Simulation summary

With DFT (r2SCAN), we obtain for Mg2InO2(BO3) (P2/m) a calculated band gap of 3.47 eV.
With DD-r²SCANH with spin-orbit coupling, we obtain for Rb2Li5B7O14 (Ama2) a calculated band gap of 8.55 eV.
Calculations on Mg2Cd2O3(OH)2 (P-3m1) with r²SCAN+rVV10 yield a calculated band gap of 1.85 eV.
With hybrid DFT (HSE06), we obtain for Lu(SeO3)F (P21/m) a calculated band gap of 5.38 eV.
With r²SCAN+rVV10, we obtain for gold thallium phosphide (AuTlP) (C2/m) a calculated band gap of 0.00 eV.
Calculations on Zr2I3Br (Cm) with hybrid DFT (HSE06) yield a calculated band gap of 0.65 eV.
Calculations on titanium technetium oxide (TiTcO4) (P21/c) with r²SCAN+U yield a calculated band gap of 1.22 eV.
When IrSi3P3 (Cm) is measured, the smallest direct gap is 1.8 eV (powder, diffuse reflectance). With GW (G0W0@r²SCAN), we obtain for IrSi3P3 (Cm) (start: r²SCAN) a calculated band gap of 1.92 eV.
Calculations on strontium chromium fluoride (Sr2CrF6) (I4/mmm) with r²SCAN+U yield a calculated band gap of 0.87 eV.
With DFT (r2SCAN), we obtain for Eu2CdPb (Fm-3m) a calculated band gap of 0.00 eV.
Calculations on iron molybdenum oxide (Fe3MoO6) (R-3) with r²SCAN+U yield a calculated band gap of 1.66 eV.
With DFT (r2SCAN), we obtain for the Ac-Ni-Sn compound AcNi2Sn2 (P21/m) (spin-unpolarized) a calculated band gap of 0.00 eV.